Computed values

[r²SCAN] Ba1 F12 Ni4 (I4/mmm, No. 139): volume = 13.8 Å3/atom
[GGA-PBEsol] Th3P4-type La3S4: London penetration depth λL in the clean limit = 132 nm, clean-limit coherence length = 8 nm, superconducting gap anisotropy on the Fermi surface = 13 %, λ × mean-squared phonon energy = 364 meV²
[r²SCAN] N1 O2 Sc3 (P-3m1, No. 164): K0 = 194 GPa
[r²SCAN] O1 Ta8 (I4/mmm, No. 139): net magnetic moment μ = 0.00 μ_B/atom
[r2SCAN+U] ErZr3Ru4 (Im-3m), (211) surface: E_vac − EF = 3.65 eV
[r²SCAN] Cs2TiMo3O12 (P321), (21-31) surface: E_surf = 0.26 J/m^2
[r2SCAN+rVV10] GeTe (germanium(II) telluride) (Pnma, No. 62), (301) face: E_surf = 0.31 J/m^2
[HSE] c-boron nitride, temperature: 300, grain: 20: c-axis lattice thermal conductivity at room temperature from the Boltzmann transport equation with HSE06 = 971.21 W/mK [measured: thermal conductivity = 740 W/(m K) (cubic, 296 K)]
[r²SCAN] Al1 Be1 N1 O3 Si1 (Pca2_1, No. 29): maximum directional lattice thermal conductivity at room temperature from the Boltzmann transport equation with r2SCAN = 25.43 W/mK
[r2SCAN+rVV10] Ba3 Bi1 O1 (Pm-3m, No. 221): K0 = 43 GPa
[r²SCAN] ilmenite nickel titanium trioxide (R-3, No. 148): density ρ = 5.13 g/cm³, energy relative to the most stable decomposition products = -7 meV per atom, cohesive energy of the solid = 6.05 eV per atom [measured: density = 5 g/cm³ (hexagonal, 298 K)]
[PBEsol, with independent particles] Al3 Ir1 Ta2 (P6_3/mmc, No. 194), gap: HSE06: film thickness required to reach an optical density of 3 at 193 nm = 48 nm, film refractive index at 193 nm = 2.04, film k at 193 nm = 2.18
[r²SCAN] Hg2 Pd5 Ti1 (Immm, No. 71): volume = 16.2 Å3/atom
[r²SCAN] KCl (muriate of potash) (P6_3/mmc, No. 194): volume = 31.2 Å3/atom [measured: KCl (Fm-3m): volume = 31.15 Å³/atom (diffraction)]
[HSEsol, of the electrons alone, at long wavelengths] CsCuZnTiS4 (P2): birefringence = 0.340, refraction index = 1.978
[r2SCANh] HPC-bismuth sesquioxide: theoretical Eg^dir = 2.81 eV, theoretical band-gap energy (incl. SOC) = 2.41 eV, density ρ = 10.24 g/cm³, energy relative to the most stable decomposition products = 61 meV per atom [measured: Bi2O3 (bismite, P21/c): density = 9 g/cm³; Bi2O3 (α): band gap = 2.85 eV (indirect); Bi2O3 (β, tetragonal, P-421c): band gap = 2.58 eV]